DFT results

Calculations on the (010) surface of YScInN3 in Pmmn, #59 (9.4 Å thin film) with HISS yield an ionization potential of 4.6 eV.
With HISS, we obtain for the (010) surface of BiSb3Te6 in P21/m, #11 (4.3 Å thin film) an ionization potential of 5.6 eV.
With HSE06, we obtain for P-site Si in a sheet of RhPCl2 (substituted fraction x = 1/9) (remark: doubtful: the cell's symmetry or starting geometry may have kept it from a lower structure) an ionization potential of 7.2 eV.
With r2SCAN+D4, we obtain for the (010) surface of InGa2As2Sb in Cm, #8 (8.4 Å thin film) an ionization potential of 5.1 eV.
Calculations on the (010) surface of SrCa3Ge2 in Pmc21, #26 (9.0 Å thin film) with r²SCAN yield an ionization potential of 2.4 eV.
Calculations on the (010) surface of Ba6PtS5 in C2/m, #12 (20.1 Å thin film) with rev-vdW-DF2 yield an ionization potential of 4.0 eV.
With GGA-PBEsol, we obtain for the (010) surface of LaCuO3 in Pbcm, #57 (12.6 Å thin film) an ionization potential of 4.7 eV.
Calculations on the (10-10) surface of Rb2LiRhBr6 in P-3m1, #164 (18.9 Å thin film) with HSE12s+SOC yield an ionization potential of 6.5 eV.
With MS-B86bl, we obtain for the (010) surface of Pb2CdSe2Te in Immm (6.1 Å film) an ionization potential of 4.4 eV.
Calculations on a sheet of Tl2O2ClBr in Pmm2 (1 layer) with r2SCAN+D3(BJ) (remark: doubtful) yield an ionization potential of 7.8 eV.
Calculations on the (10-10) surface of MgZn2O3 in P-3m1, #164 (10.4 Å thin film) with HSE06 yield an ionization potential of 6.0 eV.
Calculations on Li-site Ni in a sheet of LiH2N (8.33% Ni-doped) with GGA-PBEsol (remark: doubtful) yield an ionization potential of 2.8 eV.
Calculations on the (001) surface of Ca2NF in Fd-3m, #227 (12.3 Å thin film) with HSE06 yield an ionization potential of 3.4 eV.
Calculations on the (101) surface of Hg2SiTe4 in I-42m, #121 (16.7 Å thin film) with LDA yield an ionization potential of 5.4 eV.
With TM, we obtain for the (11-20) surface of NaCd4P3 in R-3m, #166 (6.5 Å thin film) an ionization potential of 4.7 eV.
With rev-vdW-DF2, we obtain for a two-dimensional crystal of Mo2S3Te (remark: doubtful) an ionization potential of 6.1 eV.
With GGA-PBEsol, we obtain for the (001) surface of monoclinic CsSnCl3 in P21/c (15.3 Å film) an ionization potential of 5.8 eV. When CsSnCl3 (Pm-3m) is measured, the ionisation energy is 6.44 eV (film, UPS aligned with DFT DOS).
Calculations on the (100) surface of CsTl2NbTe4 in I-42m, #121 (8.2 Å thin film) with r²SCAN yield an ionization potential of 5.5 eV.
With r²SCAN, we obtain for the (100) surface of CdTe in Pbca, #61 (7.8 Å thin film) an ionization potential of 5.7 eV. In experiments on CdTe (F-43m), the ionisation energy is 5.8 eV.
Calculations on the (010) surface of BaSrCrO4 in P21/m, #11 (11.5 Å thin film) with HSEsol yield an ionization potential of 4.8 eV.
With GGA-PBEsol, we obtain for the (001) surface of K2Na2ThO4 in C2/m (7.1 Å film) an ionization potential of 2.6 eV.
With LDA, we obtain for the (101) surface of SrBe2N2 in I4/mcm (8.9 Å film) an ionization potential of 4.0 eV.
With LDA, we obtain for a sheet of ScTeI in Pmmn (3 layers) an ionization potential of 5.4 eV.
Calculations on a two-dimensional crystal of MoSSe in Pnnm, #58 (N = 2 layers) with r2SCAN+D3(BJ) yield an ionization potential of 5.4 eV.
With r²SCAN, we obtain for a two-dimensional crystal of Fe2Ga2S5 in P-3m1, #164 (1L nanosheet) (remark: not the ground state) an ionization potential of 4.3 eV.
Calculations on the (100) surface of Sc2InGa2N5 in C2/m, #12 (10.4 Å thin film) with LDA yield an ionization potential of 5.1 eV.
With HSE06, we obtain for the (010) surface of cotunnite HfO2 in Pnma (9.9 Å film) an ionization potential of 8.5 eV.
With HSE06, we obtain for the (110) surface of K3BP2 in C2/c (6.2 Å film) an ionization potential of 3.2 eV.
Calculations on a two-dimensional crystal of HfNAt in Pmmn, #59 (N = 2 layers) with r2SCAN+rVV10 yield an ionization potential of 5.2 eV.
Calculations on a two-dimensional crystal of BiSb3Se4Te2 in Cm, #8 (N = 2 layers) with HLE17 (remark: doubtful) yield an ionization potential of 6.8 eV.
With LDA, we obtain for the (010) surface of LaCoC in P21/c (6.2 Å film) an ionization potential of 2.7 eV.
Calculations on the (100) surface of Ba2PbF6 in Immm (8.6 Å film) with r²SCAN yield an ionization potential of 6.1 eV.